compound & space group & case & theory & remark & result & expt. \\
\hline
Sn3SeS5 & No. 156 & -0.75% biaxial strain in the (0001) plane & r²SCAN+D3(BJ) & - & strain energy 1.324 meV per atom; average in-plane stress (tensile positive) -1.217 GPa & - \\
SnTi2PbO6 & No. 38 & +2.4% biaxial strain in the (001) plane & DFT (LDA) & doubtful: it relaxed to a cell whose proportions differ from the given one's by over 8% & strain energy 7.040 meV per atom; average in-plane stress (tensile positive) 4.316 GPa & - \\
RuBaAs2 & No. 166 & - & DFT-r2SCAN & - & crystallographic density D_x 7.114 g/cc; nearest-neighbor distance averaged over all atoms 2.741 Å; lattice parameter a 4.260 Å; unit-cell parameter c 17.30 Å; Ru-site bond length averaged over the 6 nearest neighbours 2.566 Å & - \\
Ni3Mo & No. 166 & - & MACE-MPA-0 (machine-learned potential) & - & volume per atom 12.2 Å³ per atom & Ni3Mo (Pmmn): volume 11.90 Å³/atom (diffraction) \\
Sn2O3 & No. 148 & +1.2% biaxial strain in the (0001) plane & DFT (LDA) & doubtful: it relaxed to a cell whose proportions differ from the given one's by over 8% & lowest optical-branch frequency at the BZ center (negative for an imaginary mode) 109.5 cm-1 & - \\
Al8Zr3Lu & No. 156 & - & DFT-HSE06 & - & formation energy -0.58 eV per atom & - \\
LiRuIn2 & Fm-3m & - & DFT-r2SCAN & - & volume per atom 16.9 Å³ per atom & volume 16.69 Å³/atom (diffraction) \\
In3Al3P2Sb4 & P3m1 & - & DFT-PBEsol & - & formation energy -0.12 eV per atom & - \\